Computed values

Q: What does LDA+SOC give for SnSSe in P63mc?
A: The total DOS at the Fermi energy is 0.380 states/eV per atom.

Q: What does revPBE give for a sheet of MoSeTe?
A: The average electron effective mass is 0.60 m₀.

Q: What does r2SCAN+D3(BJ) give for ZrPtS4 (zirconium platinum sulfide) in P2/m (+0.75% biaxial strain in the (100) plane)?
A: The harmonic average of the effective mass of holes over crystal directions is 0.655 m₀, the energy difference ΔE with respect to the unstrained lattice is 0.996 meV atom⁻¹ and the average in-plane normal stress (+ tensile, − compressive) is 1.095 GPa.

In experiments on SiC (R3m), the volume is 10.33 Å³/atom (diffraction).
Q: What does LAK give for silicon carbide in R-3m?
A: The V/N is 11.1 Å^3/atom.

Task: estimate the DFT-PBEsol result for Sr2MnCoO6 (strontium manganese cobalt oxide) in P4/mmm.
Answer: ρ 5.921 g/cm3, mean nearest-neighbour (NN) spacing 2.035 Å, cell length a 3.753 Å, unit-cell parameter c 7.666 Å and average distance from the Mn site to its 6 nearest neighbors 1.881 Å

Task: estimate the rSCAN result for Ga2AsP in P3m1.
Answer: harmonic average of the effective mass of holes over crystal directions 0.202 m₀

Task: estimate the DFT-r2SCAN result for W3Ru2Si10 (tungsten ruthenium silicide) in C2/m.
Answer: E_f -0.28 eV/atom

Q: What does DFT-PBEsol give for Cd2LaSbO6 in R-3 (remark: doubtful)?
A: The ρ is 6.877 g/cm3 and the unit-cell parameter c is 14.48 Å.

Task: estimate the DFT-PBE result for an isolated sheet of Ge2SSe3.
Answer: mean nearest-neighbour (NN) spacing 2.504 Å, thickness between the outermost atoms 3.142 Å, cell length a 3.556 Å, b 12.45 Å and average distance from the Ge site to its 6 nearest neighbors 2.546 Å

Q: What does DFT-r2SCAN give for Cd4ZnO5 (cadmium zinc oxide) in I4/mmm (remark: doubtful: it includes the strain energy of another functional's geometry)?
A: The E_f is -1.27 eV/atom.

Q: What does AM05 give for HfW2N3 (hafnium tungsten nitride) in P-3m1?
A: The calculated VBM–CBM gap is 0.00 eV.

Q: What does PET-OMat-S (machine-learned potential) give for FeCoB2 in P21/m?
A: The isotropic shear modulus μ (Hill approximation) is 131.1 GPa, the polycrystalline Young's modulus (Hill) is 338.5 GPa, the ν_H is 0.291, the polycrystalline longitudinal elastic wave velocity v_l is 7.865 km s⁻¹, the v_t (polycrystal) is 4.272 km s⁻¹ and the Debye temperature from elastic constants is 713.0 K.